Simulation summary

Fe₄O₅ (Cmcm, no. 63) / r²SCAN+rVV10 / c33 303 GPa / c44 77.0 GPa / c66 91.1 GPa
Heusler Rh2MnSn (Fm-3m) / DFT (PBEsol) / mean atomic volume 14.8 Å3/atom; vs experimental value: volume 15.27 Å³/atom (diffraction)
Ru₂CeSi₂ (I4/mmm, no. 139) / RPBE / a 4.221 Å / c-axis length 9.774 Å; vs experimental value: a = 4.185, c = 9.794 Å (diffraction)
dolomite CaMgC₂O₆ / r²SCAN0, Reuss's bound, as under hydrostatic pressure / incompressibility 98 GPa; vs experimental value: bulk modulus 94.9 GPa (dolomite)
calcite-type CdCO₃ / r²SCAN+rVV10 / E_form -1.55 eV per atom; vs experimental value: formation enthalpy -750.6 kJ/mol, or -1.556 eV/atom (otavite, 298 K)
SnP2S6 (R3), on the r2SCAN+rVV10 structure / CAM-B3LYP / calculated minimum direct band gap 5.08 eV
scheelite-type GdLiF₄ / DFT (r2SCAN) / modulus of elasticity in shear (isotropic) 31.6 GPa / E_iso 84.2 GPa / polycrystalline Poisson's ratio ν 0.332 / c11 116 GPa / c12 56.5 GPa / c13 64.5 GPa
Hg3AsS4Br (P63mc), on the r2SCAN structure / r²SCAN0 / calculated minimum direct band gap 3.48 eV
kyawthuite (BiSbO₄) / r²SCAN+rVV10 / cohesive energy 4.38 eV per atom
WCl₄ (C2/m, no. 12) / PBE0 / E_form -0.90 eV per atom; vs experimental value: formation enthalpy -443.1 kJ/mol (298 K)
SrB₄O₇ (Pmn2₁, no. 31) / B3LYP / calculated minimum direct band gap 9.75 eV
zinc-blende GaP (F-43m) / vdW-DF-cx / transverse optical phonon frequency at the Γ point 354 cm^-1; vs experimental value: zone-centre TO phonon 11 THz (given as lowest phonon mode)
inverse spinel Fe₂NiO₄ (Imma, no. 74) / r²SCAN+rVV10 (remark: the highest of several in any direction; with HSE06's ε∞) / zone-centre longitudinal optic mode frequency 712 cm^-1
ordered GaSn₀.₅Ge₀.₅S₃ (Fdd2, no. 43) / DFT (PBEsol) / E_form -0.50 eV per atom
grossular garnet Al₂Ca₃Si₃O₁₂ / HSEsol / modulus of elasticity in shear (isotropic) 111 GPa / E_iso 275 GPa / polycrystalline Poisson's ratio ν 0.239 / c11 334 GPa / c12 96.4 GPa / c13 96.4 GPa; vs experimental value: shear modulus 107 GPa (cubic garnet, single crystal, resonant ultrasound spectroscopy), Poisson's ratio 0.24 (grossular, isotropic mean value for mineral), C11 322 GPa (295 K, Brillouin scattering), C12 91.2 GPa (grossular, garnet, single crystal, 298 K, 99 mol% grossular)
ZnTmCsTe₃ (Cmcm, no. 63) / BEEF-vdW / a 4.438 Å / unit-cell edge length b 17.385 Å / c-axis length 11.716 Å; vs experimental value: a = 4.347, b = 16.712, c = 11.516 Å (153 K, diffraction, on the paper's own axes)
ZnSeO₃ (Pbca, no. 61) / rev-vdW-DF2 / a 6.249 Å / unit-cell edge length b 12.068 Å / c-axis length 7.180 Å; vs experimental value: a = 6.225, b = 11.976, c = 7.188 Å (diffraction, on the paper's own axes)
beta-Ga₂Se₃ (Cc, no. 9) / OFR2 / mean atomic volume 24.5 Å3/atom; vs experimental value: volume 24.56 Å³/atom (diffraction)
GaDy₄SbS₉ (Aea2, no. 41) / MS2 / mean atomic volume 21.6 Å3/atom; vs experimental value: volume 21.73 Å³/atom (293 K, diffraction)
δ-AlO₂H (Pmn2₁, no. 31) / vdW-DF3-opt2 / calculated minimum direct band gap 5.94 eV
Na3Li(SO4)2·6H2O (R3c) / AM05 / c33 48.8 GPa / c44 13.1 GPa / c66 15.6 GPa
InNaTe₂ (I4/mcm, no. 140) / LAK / a 8.581 Å / c-axis length 7.398 Å; vs experimental value: a = 8.33 Å
IrCr₃ (Pm3̄n, no. 223) / r²SCANh / spin moment per Cr atom 2.86 μB
demicheleite-(I) (BiSI) (Pnma), on the r2SCAN+rVV10 structure / G0W0 from r²SCAN / calculated minimum direct band gap 2.70 eV; vs experimental value: smallest direct gap 1.63 eV (room-temperature photoluminescence peak)
A15 V3Si (Pm-3n) / hybrid DFT (HSE06) / mean atomic volume 12.6 Å3/atom; vs experimental value: volume 13.15 Å³/atom (diffraction)
USi₃ (Pm3̄m, no. 221) / HSE06+D3 (remark: in its own antiferromagnetic order) / net magnetization 0.00 μB per atom
Au₂Ho (I4/mmm, no. 139) / BEEF-vdW / mean atomic volume 21.5 Å3/atom; vs experimental value: volume 20.15 Å³/atom (diffraction)
A15 Cr₃Si / vdW-DF-cx / spin moment per Cr atom 0.00 μB
monazite SmPO₄ / revPBE / mean atomic volume 12.6 Å3/atom; vs experimental value: volume 11.85 Å³/atom (diffraction)
Cr₃B₄ (Immm, no. 71) / DFT (LDA) / mean atomic volume 7.6 Å3/atom; vs experimental value: volume 8.20 Å³/atom (diffraction)
Cu₃Ba₂O₄Cl₂ (I4/mmm, no. 139) / hybrid DFT (HSE06) / a 5.508 Å / c-axis length 14.169 Å; vs experimental value: a = 5.517, c = 13.808 Å (diffraction)
EuLi₂GeS₄ (I4̄2m, no. 121) / HSEsol / a 6.491 Å / c-axis length 7.614 Å; vs experimental value: a = 6.545, c = 7.696 Å (tetragonal, 173 K)